Calculated properties

Formula & Space group & Case & Theory & Remark & Result & experiment \\
\hline
AlInO$_3$ & P6$_3$/mmc & -0.75% biaxial strain in the (0001) plane & PBEsol & - & direction-averaged hole mass m$_h$ (harmonic mean) 1.544 m_0; E$_{strained}$ − E$_{unstrained}$ 1.479 meV/atom; average in-plane normal stress (+ tensile, − compressive) -2.685 GPa & - \\
NbScSn$_4$ & I422 & +1.5% biaxial strain in the (110) plane & MACE-MPA-0 (machine-learned potential) & - & V/N 24.2 Å³/atom & - \\
BiGaSb$_2$Te$_6$ & R3m & - & LDA & - & average DOS within approximately ±0.2 eV of the Fermi level 0.207 states/eV per atom & - \\
cubic HfO$_3$Pb & Pm-3m & at 6 GPa & PET-OMAD-S (machine-learned potential) & - & V/N 13.4 Å³/atom & HfO3Pb (Pbam) at ambient pressure: volume = 14.10 Å³/atom (100 K, diffraction) \\
NaSbTe$_2$ & P4/mmm & - & PBEsol & - & calculated E$_g$ 0.00 eV & NaSbTe2 (alloy, Fm-3m): band gap = 0.47 eV \\
FeMnNi$_3$Pd$_3$ & P4mm & - & MACE-MPA-0 (machine-learned potential) & - & lowest q = 0 optical phonon frequency ν$_{opt}$ (minus sign if imaginary) 110.4 cm⁻¹ & - \\
GaAlN2 & P3m1 & P3m1 order with 17% unlike pairs & PET-OMAD-S+D3(BJ) (machine-learned potential) & - & E$_{form}$ -1.11 eV per atom & - \\
O$_3$RuSr & Cmcm & at 10 GPa & LDA & doubtful: the k-mesh, or the interpolation on it, may be too coarse & electronic DOS g(E$_F$) 0.406 states/eV per atom & - \\
GaN & R-3m & - & r²SCAN & - & V/N 12.0 Å³/atom & GaN (P63mc): volume = 11.52 Å³/atom (diffraction) \\
Co$_3$Ni$_3$Pt$_2$ & P-4m2 & - & SevenNet-l3i5 (machine-learned potential) & without LO-TO splitting & ω$_{max}$(Γ) 256 cm⁻¹ & - \\
RuAs & Pnma & -3% uniaxial strain along [001] & LDA & - & average DOS within approximately ±0.2 eV of the Fermi level 0.957 states/eV per atom & - \\
HfNi$_2$Si$_4$Ti & Pm & - & MACE-MPA-0 (machine-learned potential) & - & lowest q = 0 optical phonon frequency ν$_{opt}$ (minus sign if imaginary) 55.75 cm⁻¹ & - \\
NiPdSi$_4$Ti$_2$ & Pm & at 3 GPa & r²SCAN & - & V/N 13.8 Å³/atom & - \\
AsIn$_2$P & C2 & - & GFN1-xTB (tight binding) & - & V/N 27.3 Å³/atom & - \\
MgO$_2$Zn & R3m & - & rigid-ion Morse (force field) & - & V/N 11.9 Å³/atom & - \\
Heusler Co$_2$GaMn & - & - & MS2 & - & average DOS within approximately ±0.2 eV of the Fermi level 0.432 states/eV per atom; average v$_F$ 2.822 10⁵ m/s; spin polarization near the Fermi level 82.77 %; maximum atom-resolved spin moment 2.526 μB & ordered moment = 3 μB (L21, for Mn) \\
HfSSe & - & freestanding sheet, -0.8% uniaxial strain along a shortest lattice vector & LDA & without LO-TO splitting & ω$_{max}$(Γ) 315 cm⁻¹ & - \\
GeSe$_2$ & P-3m1 & on the lattice of TiSe2 & r²SCAN+rVV10 & - & average DOS within approximately ±0.2 eV of the Fermi level 0.154 states/eV per atom & - \\
4H-CSi & - & - & GFN1-xTB (tight binding) & - & V/N 11.3 Å³/atom & CSi (R3m): volume = 10.33 Å³/atom (diffraction) \\
In & I4/mmm & - & r²SCAN & doubtful: it includes the strain energy of another functional's geometry & relative energy E$_{rel}$ (reference: R-3m structure) -5.17 meV/atom & - \\
HfZrO4 & P-4m2 & +1.5% biaxial strain in the (001) plane & PBE & - & E$_{strained}$ − E$_{unstrained}$ 8.660 meV/atom; average in-plane normal stress (+ tensile, − compressive) 8.007 GPa & - \\
GeO$_4$Si & P321 & +1% biaxial strain in the (0001) plane & r²SCAN & - & strain component in the direction normal to (0001) -0.269 % & - \\
rhombohedral Sb$_2$Se$_3$ & R-3m & - & LDA & - & bulk modulus B 48 GPa & Sb2Se3 (Pnma): bulk modulus = 30 GPa (powder, pressure-volume equation of state) \\
BaO$_6$SrTi$_2$ & P4mm & -1.2% uniaxial strain along [100] & PBE & - & lowest q = 0 optical phonon frequency ν$_{opt}$ (minus sign if imaginary) -108.1 cm⁻¹ & - \\